Calculated properties

PET-OMat-S (machine-learned potential) predicts that B4P3As in P3m1 (+1.2% shear strain between [11-20] and [1-100]) has a total energy per atom referenced to zero strain of 0.792 meV/atom and a τ of 1.744 GPa.
DFT-r2SCAN predicts that Na3Ag3Zn2NiO6 in P31m has a spin polarization ratio near the Fermi energy of -46.98 % and a highest spin moment of any atom of 1.818 Bohr magnetons.
Measurements on SnPd (Pnma) find a volume of 18.74 Å³/atom (diffraction). rVV10 predicts that SnPd in Pnma has an average volume per atom of 20.6 Å³/atom.
DFT-HSE06 predicts that PdPt2AsTe in P2_1/m has a computed Eg of 0.00 eV.
r2SCAN+SOC predicts that Tl2WBr6 in Fm-3m has an average volume per atom of 30.8 Å³/atom.
vdW-DF-cx gives Cu2Ag in I4/mmm (lattice parameters set to Pd2Ag values) a computed Eg of 0.00 eV.
WC gives Ba2MgSb2 in P-3m1 a computed Eg of 0.00 eV.
HSE06+D3(BJ) predicts that C5H4N2O2 in P21/m (at 1 GPa) has a computed direct band gap of 4.356 eV.
DFT-r2SCAN predicts that SrMnP in P4/nmm (under 1.5 GPa) (remark: doubtful) has an orbital magnetic moment μL of the most magnetic species of 0.021 Bohr magnetons.
PET-OMAD-S (machine-learned potential) predicts that Ga7P2As4Sb in R3m (remark: without LO-TO splitting) has a top zone-centre optical mode of 353 cm⁻¹.
As measured, Li3Bi (Fm-3m) has a formation enthalpy of -232.3 kJ/mol. PET-MAD-S 1.6 (machine-learned potential) predicts that Li3Bi in P63/mmc has a formation enthalpy of -0.63 eV/atom.
MACE-MPA-0 (machine-learned potential) gives Hf2Zr4MnSn2 in Amm2 (remark: doubtful: it relaxed to a cell whose proportions differ from the given one's by over 8%) an average volume per atom of 21.3 Å³/atom.